First-principles data

formula & symmetry & experiment & method & remark & formation energy [eV/atom] \\
\hline
Ba3O & Cmme & - & r2SCAN meta-GGA & - & -1.34 \\
In3Al2P2Sb3 & R3m & - & r²SCAN+rVV10 & doubtful: it includes the strain energy of another functional's geometry & -0.26 \\
Hf2Re3Fe & R-3m & - & optPBE-vdW & doubtful: it includes the strain energy of another functional's geometry & -0.37 \\
NiLi8 & I4/mmm & - & DFT (PBEsol) & - & 0.07 \\
Ga3AlSe2S2 & P3m1 & - & r²SCAN+D3(BJ) & - & -0.80 \\
BaSrFeSbO6 & F-43m & - & r2SCAN meta-GGA & - & -2.41 \\
CaFeOTe & Cmcm & - & GAM & doubtful: it includes the strain energy of another functional's geometry & -1.04 \\
In7AlAs8 & Pmmm & - & PET-MAD-S 1.6 (machine-learned potential) & - & -0.15 \\
Ti2Cr2C3 & R-3m & - & r2SCAN meta-GGA & doubtful: a missing or small moment may come from starting with too little spin, or none & -0.23 \\
ZnAl2GeO6 & P4/mmm & - & DFT (PBEsol) & - & -1.02 \\
Sc2BiSe & Pmmn & - & r2SCAN meta-GGA & - & -1.30 \\
PdNiCuSn & Pmmm & - & DFT (PBEsol) & - & -0.26 \\
Zr4HfCrN6 & C2/m & - & HSE06 hybrid DFT & - & -1.35 \\
MgHf5 & P-62m & - & DFT-LDA & doubtful: it includes the strain energy of another functional's geometry & 0.09 \\
Zr6IrBiSb & P-62m & - & r2SCAN meta-GGA & - & -0.69 \\
Sc5P4S & I4/mmm & - & r²SCAN+SOC & doubtful: it includes the strain energy of another functional's geometry & -1.84 \\
vanadium aluminum carbide & R3m & V2AlC (P63/mmc): formation enthalpy = -188.3 kJ/mol (298 K, from measured equilibrium temperature) & HSE06 hybrid DFT & doubtful: it includes the strain energy of another functional's geometry & -0.64 \\
Co2Mo2Si3Ge & P4mm & - & r²SCAN+rVV10 & - & -0.07 \\
RuAgCo2Al4 & I4/mmm & - & DFT (PBEsol) & - & -0.48 \\
Ti2CoNiSi2 & R3m & - & RPA@r²SCAN & - & -0.26 \\
BaBi2Sc2S7 & R32 & - & DFT-LDA & doubtful: it includes the strain energy of another functional's geometry & -1.16 \\
Sn2InN & R3m & - & r2SCAN meta-GGA & - & 0.31 \\
Pd2PtGa2 & C2 & - & mBEEF & doubtful: it includes the strain energy of another functional's geometry & -0.59 \\
AuAgCu6In4 & P3m1 & - & MACE-MPA-0 (machine-learned potential) & - & 0.06 \\